Calculated properties

With OFR2, we obtain for NbRhNi (I4mm, No. 107) a heat of formation of -0.33 eV per atom. With DFT (PBEsol), we obtain for Al$_3$As$_2$P (P3m1, No. 156) a ρ of 3.292 g/cm^3, an average distance from each atom to its closest neighbor of 2.411 Å, a length of lattice vector a of 3.963 Å, a unit-cell parameter c of 9.709 Å and an average P-site bond length (4 nearest neighbors) of 2.396 Å. Calculations on breithauptite (nickel monoantimonide) (P6$_3$/mmc, No. 194) with DFT (PBEsol) (remark: without LO-TO splitting) yield a maximum zone-center phonon frequency (no LO-TO splitting) of 266 1/cm. Calculations on TiPtGa (P6$_3$/mmc, No. 194) with BEEF-vdW yield a lowest zone-center optical phonon frequency (negative if imaginary) of 80.74 1/cm. Calculations on CsYRuH$_6$ (F$\bar{4}$3m, No. 216) with DFT-LDA yield a heat of formation of -0.33 eV per atom. With r2SCAN meta-GGA, we obtain for caesium magnesium chloride (CsMgCl$_3$) (Pm$\bar{3}$m, No. 221) (lattice parameters set to CsCdCl$_3$ values) an average distance from each atom to its closest neighbor of 2.848 Å and an average Mg-site bond length (6 nearest neighbors) of 2.630 Å. With r2SCAN+D3(BJ), we obtain for disodium tetrachloromercurate (Na$_2$HgCl$_4$) (Cmmm, No. 65) an average volume per atom of 24.4 Å³ per atom. With PET-OMAD-S (machine-learned potential), we obtain for Nb$_5$TaSn$_2$ (P$\bar{4}$m2, No. 115) (remark: without LO-TO splitting) a maximum zone-center phonon frequency (no LO-TO splitting) of 207 1/cm. Calculations on AuS2Cl (C2221) with vdW-DF3-opt2 yield a heat of formation of -0.25 eV per atom. With HISS+SOC, we obtain for La$_3$Y$_2$Ta$_2$O$_{12}$ (Cm, No. 8) (remark: doubtful: a missing or small moment may come from starting with too little spin, or none) a calculated energy gap of 0.00 eV. With DFT-LDA, we obtain for Rh3CoGa2 (P-3m1) a D(E) averaged from about 0.2 eV below to about 0.2 eV above E$_F$ of 1.234 states/eV per atom, a spin polarization near E$_F$ of -77.72 % and a largest local magnetic moment (spin contribution) of 1.781 μ_B. With EAM (force field), we obtain for Ti$_2$Pd$_3$ (C2/m, No. 12) (remark: without LO-TO splitting) a maximum zone-center phonon frequency (no LO-TO splitting) of 267 1/cm. With MACE-MPA-0 (machine-learned potential), we obtain for Ga2Al2P3Sb (R3m) (+4.5% shear strain between [0001] and [1-100]) an energy difference ΔE with respect to the unstrained lattice of 4.779 meV atom⁻¹ and a shearing stress (τ) of 1.504 GPa. Calculations on triiron silicide (Fe$_3$Si) (Fm$\bar{3}$m, No. 225) (uniaxial [001] strain of -1.6%) with LDA+SOC yield a net magnetization of 1.20 μB per atom. As measured, unstrained Fe3Si (DO3, Fm-3m) has a saturation moment per atom of 1.2 μB (extrapolated to 0 K). Calculations on calcium dioxide (CaO$_2$) (Cmcm, No. 63) with DFT (PBEsol) yield a relative energy E$_{rel}$ (reference: Immm structure) of 43.30 meV atom⁻¹. With r2SCAN meta-GGA, we obtain for Ca$_3$GeO (Imma, No. 74) an average volume per atom of 20.9 Å³ per atom. In experiments on Ca3GeO (Pm-3m), the volume is 21.14 Å³/atom (diffraction).